Simulation summary

formula, space group, system, method, remark, result, observed
Th2Ru2In, P4/mbm, -, DFT (PBEsol), -, B_0 124 GPa, -
NaCu₃Zn₂Sn₂Se₈, "P4̄, tetragonal", -, r2SCAN+rVV10, -, ρ 5.25 g cm⁻³; energy above the lowest-energy combination of other phases 43 meV per atom; cohesive energy 3.36 eV per atom, -
CdAl₄P₄Se, "R3m, rhombohedral", -, DFT (r2SCAN), -, r2SCAN high-frequency relative permittivity 7.21, -
MnIn₁₁W₁₂O₄₈, "Cmmm, orthorhombic", -, r2SCAN+U, the magnetic order is undecided, "maximum atomic magnetic moment μ_max 3.78 Bohr magnetons; saturation magnetic polarisation J_s 0.22 T; lowest energy among non-FM spin configurations, referenced to FM 0.0 meV per magnetic atom", -
Y₄HfNb₂O₁₂, "C2/m, monoclinic", -, DFT (r2SCAN), -, formation energy from the elements -3.6 eV per atom, -
AcIrO₃, "Pnma, orthorhombic", -, hybrid DFT (HSE06), -, calculated E_g 2.4 eV, -
Li₂HgGaAlS₅, "C2, monoclinic", -, DFT (r2SCAN), -, atomic volume 21 Å^3/atom, -
LiH₂AsO₄, "C2, monoclinic", -, r2SCAN+D4, -, atomic volume 10 Å^3/atom, LiH2AsO4 (Pna21): volume = 11.31 Å³/atom (diffraction)
Hf₄Ta₄Si₉As₃SeS₃, "P4mm, tetragonal", -, DFT (r2SCAN), -, formation energy from the elements -0.8 eV per atom, -
K₂CdO₂, "C2/c, monoclinic", -, DFT (r2SCAN), -, ρ 3.80 g cm⁻³; energy above the lowest-energy combination of other phases 8 meV per atom; cohesive energy 2.98 eV per atom, -
Y(BF₄)₃, "P6₃/m, hexagonal", -, DFT (r2SCAN), -, formation energy from the elements -3.4 eV per atom, -
HfN, "P6₃/mmc, hexagonal", -, DFT (PBEsol), -, B_0 275 GPa, "HfN (rock salt, Fm-3m): bulk modulus = 306 GPa (from single-crystal elastic constants)"
RaPtSi, "P2₁3, cubic", -, DFT (r2SCAN), -, formation energy from the elements -1.0 eV per atom, -
La₆Zn₄O₁₃, "P1, triclinic", -, r2SCAN+U, -, formation energy from the elements -2.9 eV per atom, -
In23MoAs7Te24Se, Cm, -, r2SCAN+rVV10, the magnetic order is undecided, magnetization M 0.1 μB/atom, -
Li₃Ca₃Nd₃Mg₁₇Zn₃, "R3m, rhombohedral", no spin, DFT (r2SCAN), -, atomic volume 24 Å^3/atom, -
Cd₂Nb₂O₇, "Ima2, orthorhombic", (0 0 1) surface, DFT (r2SCAN), may be polar, surface energy σ 1.3 J m-2, -
Bi₂Ge₃Te₆, "R3̄m, rhombohedral", -, r2SCAN+D4, -, ρ 6.97 g cm⁻³; energy above the lowest-energy combination of other phases 53 meV per atom, density = 7.15 g/cm³ (hexagonal)
PtCOI₂, "C2/c, monoclinic", -, r2SCAN+rVV10, -, lattice energy (E_latt) 128.7 kJ mol⁻¹, -
PbMg₂SnO₆, "R3, rhombohedral", (0001) surface, DFT (r2SCAN), -, surface energy σ 1.1 J m-2, -
Sr₂₁Eu₂O₂₄, "P2/m, monoclinic", -, DFT (r2SCAN), the magnetic order is undecided, "maximum atomic magnetic moment μ_max 5.97 Bohr magnetons; saturation magnetic polarisation J_s 0.17 T; lowest energy among non-FM spin configurations, referenced to FM 0.0 meV per magnetic atom", -
HfAl₂, "I4₁/amd, tetragonal", (1 1 4) surface, DFT (r2SCAN), -, work function φ 4.2 eV, -
MnCo₅Pt₄, "P1̄, triclinic", -, DFT (r2SCAN), -, magnetization M 1.5 μB/atom, -
Sr₂LaN₂Cl, "P3̄m1, trigonal", -, DD-r2SCANH with spin-orbit coupling, -, calculated E_g 2.5 eV, -
Zn₁₀Sn₃O₁₃, "P3̄m1, trigonal", -, hybrid DFT (HSE06), -, calculated smallest direct gap 2.85 eV, -
Cu₃Ge₂Ta₂O₁₂, "Pn3̄, cubic", -, r2SCAN+U, -, ρ 7.48 g cm⁻³; energy above the lowest-energy combination of other phases 21 meV per atom, -
Ni2IrPt2, R-3m, -, DFT (r2SCAN), -, formation energy from the elements -0.1 eV per atom, -
AcAl2, P6/mmm, -, DFT (r2SCAN), -, net transport spin polarization along the majority-spin direction 0.00 %; minimum directional plasma frequency 3.33 eV; largest principal value of the plasma frequency tensor 3.89 eV; resistivity–MFP product 19.4 10⁻¹⁶ Ω m²; product of bulk resistivity and mean free path along the most favourable axis 17.5 10⁻¹⁶ Ω m²; resistivity scaling figure of merit ρ_0 × λ (worst axis) 24.8 10⁻¹⁶ Ω m², -
Na₂SiAs₂, "Ibam, orthorhombic", -, r2SCAN+rVV10, -, ρ 3.17 g cm⁻³; energy above the lowest-energy combination of other phases -21 meV per atom; cohesive energy 3.11 eV per atom, -
Si₂ON₂, "R3̄m, rhombohedral", -, rev-vdW-DF2, -, ρ 3.17 g cm⁻³; energy above the lowest-energy combination of other phases 139 meV per atom, "Si2ON2 (sinoite, Cmc21): density = 2.84 g/cm³ (calculated from X-ray cell)"
TlLa₂AlTa₂O₁₀, "C2/c, monoclinic", (1 0 0) surface, DFT (r2SCAN), may be polar, surface energy σ 1.3 J m-2, -
NH4CdCl3-type RbSnI₃, -, -, G0W0 from r2SCAN (with r2SCAN's spin-orbit coupling added), -, smallest direct bandgap in single-shot GW (G₀W₀) with spin–orbit effects 1.68 eV; calculated energy difference between the lowest direct and fundamental quasiparticle gaps (G₀W₀ including spin–orbit coupling) 0.00 eV, -